Simulation summary

NbTi3Si2Ge2 (Pm) by DFT (PBEsol) -> formation energy per atom -0.69 eV atom⁻¹
KSr2Nb3O10 (P4/mmm) by HLE16 -> average high-frequency dielectric constant 4.259, directionally averaged long-wavelength refractive index 2.064, optical anisotropy Δn (ne − no) -0.292
YSc2In3Te6 (C2/m) by SevenNet-0 (machine-learned potential) -> lowest optical-branch frequency at the BZ center (negative for an imaginary mode) 29.40 cm⁻¹
KAg2BiCl6 (R-3) by PBEsol+D3(BJ) -> volume 27.8 A^3/atom
Pt5Ge (P-1) by DFT (r2SCAN) -> lattice constant a 4.093 Å, lattice constant b 4.885 Å, c-axis lattice parameter 5.585 Å, ρ 18.89 g/cm³, mean nearest-neighbor separation 2.563 Å, mean nearest-neighbour (NN) distance of germanium for a coordination number of 12 2.778 Å
Hf3Se (Cmcm), on the lattice of Ti3Se by DFT (PBEsol) (remark: without LO-TO splitting) -> highest-frequency Γ mode without LO–TO splitting 312 cm⁻¹
AcCuOTe (P4/nmm), +1% biaxial strain in the (001) plane by hybrid DFT (HSE06) -> computed E_gap 2.15 eV
IrB (iridium monoboride) (P6_3/mmc) by r2SCAN+SOC -> formation energy per atom -0.19 eV atom⁻¹
SrCa3S4 (P4/mmm) by vdW-DF (remark: doubtful) -> electron band mass 0.45 m_e
AgZnGe (F-43m) by hybrid DFT (HSE06) -> bulk elastic modulus 71 GPa
PtPb2 (Fm-3m) by hybrid DFT (HSE06) -> elastic tensor component C44 12.62 GPa, Poisson's ratio from the Hill-averaged bulk and shear moduli 0.394, longitudinal wave speed cL in a polycrystal 2.798 km/s, polycrystalline transverse sound velocity 1.169 km/s, Debye temperature ΘD from the average sound velocity 133.8 K
Cs4Pt2S2TeSe (Cm) by DFT (LDA) (remark: doubtful) -> electron band mass 0.94 m_e
Li2PbSe2 (P-3m1) by DFT (r2SCAN) -> direction-averaged hole mass mh (harmonic mean) 0.500 m_e
Na2TiF6 (sodium fluorotitanate) (P-62m) by BLYP -> volume 11.3 A^3/atom [experimental value: Na2TiF6 (P-3m1): volume = 13.93 Å³/atom (diffraction)]
Ga4C2SSe (I-4) by PET-OMAD-S (machine-learned potential) -> G_VRH 63.67 GPa, E_VRH 157.9 GPa, elastic tensor component C11 162.7 GPa, elastic tensor component C12 66.21 GPa, elastic tensor component C13 73.91 GPa, elastic tensor component C33 159.3 GPa
RbAuF6 (R-3) by SevenNet-0+D3(BJ) (machine-learned potential) -> elastic tensor component C44 4.52 GPa, Poisson's ratio from the Hill-averaged bulk and shear moduli 0.325, longitudinal wave speed cL in a polycrystal 2.339 km/s, polycrystalline transverse sound velocity 1.190 km/s, Debye temperature ΘD from the average sound velocity 155.4 K
Al7P3As3Sb (R3m) by DFT (PBEsol) -> lowest optical-branch frequency at the BZ center (negative for an imaginary mode) 38.31 cm⁻¹, average lattice thermal conductivity at 300 K 24.65 W m-1 K-1, lattice thermal conductivity perpendicular to the c axis at 300 K 30.60 W m-1 K-1, lattice thermal conductivity in the c direction at 300 K 12.74 W m-1 K-1, isotropic average of the lattice thermal conductivity tensor at 300 K in the absence of isotopic disorder 24.77 W m-1 K-1
Li2BiSbS4 (P2/m) by hybrid DFT (HSE06) -> computed smallest valence-to-conduction band gap at the same k-point 1.717 eV
KAg3TiSe4 (P-43m) by GAM -> direction-averaged hole mass mh (harmonic mean) 0.778 m_e, G_VRH 4.60 GPa, E_VRH 12.88 GPa, elastic tensor component C11 33.45 GPa, elastic tensor component C12 15.66 GPa
Zr2SSeTe2 (P3m1) by rVV10 -> volume 27.8 A^3/atom
C5N4 (R3c), at 2 GPa by r2SCAN+D3(BJ) (remark: without LO-TO splitting) -> highest-frequency Γ mode without LO–TO splitting 2377 cm⁻¹
RbAuI2 (P63/mmc) by DFT (PBEsol) -> G_VRH 0.82 GPa, E_VRH 2.38 GPa, elastic tensor component C11 7.71 GPa, elastic tensor component C12 5.31 GPa, elastic tensor component C13 6.37 GPa
Y3InN (Pm-3m), +2.25% biaxial strain in the (001) plane by WC -> D(E) averaged from about 0.2 eV below to about 0.2 eV above EF 0.420 states/eV per atom
Li4H2O2BrCl (Pm) by DFT (PBEsol) -> formation energy per atom -1.64 eV atom⁻¹
WC-type ZrSe by DFT (PBEsol) -> lowest optical-branch frequency at the BZ center (negative for an imaginary mode) 238.2 cm⁻¹
LiIrTe2 (P-3m1) by DFT (LDA) -> volume 20.8 A^3/atom
K3AuC4N4 (R3c) by DFT (r2SCAN) -> lowest optical-branch frequency at the BZ center (negative for an imaginary mode) 33.28 cm⁻¹, average high-frequency dielectric constant 2.559, directionally averaged long-wavelength refractive index 1.600, optical anisotropy Δn (ne − no) -0.021
AgAl (P4/mmm) by DFT (LDA) -> volume 15.8 A^3/atom [experimental value: AgAl (R-3m): volume = 17.18 Å³/atom (diffraction)]
VCl2 (vanadium dichloride) (C2/m), +1.5% shear strain between [010] and [001] by HISS -> maximum local spin moment 2.634 Bohr magnetons
AgSbF6 (silver hexafluoroantimonate(V)) (R-3), at 3 GPa by DFT (PBEsol) -> lattice constant a 5.132 Å, c-axis lattice parameter 14.88 Å, ρ 5.042 g/cm³, mean nearest-neighbor separation 1.967 Å, d_min(F–first shell) 1.907 Å, maximum first-shell bond length around fluorine 1.907 Å [experimental value: AgSbF6 (KSbF6 type, cubic, Ia-3) at ambient pressure: density = 4.75 g/cm³ (pycnometry)]
In5GaAs6 (P31m), on the lattice of In5GaP6 by r2SCANh -> computed smallest valence-to-conduction band gap at the same k-point 1.219 eV
Ca2AgY (P4mm) by DFT (r2SCAN) -> bulk resistivity at room temperature 39.4 μΩ-cm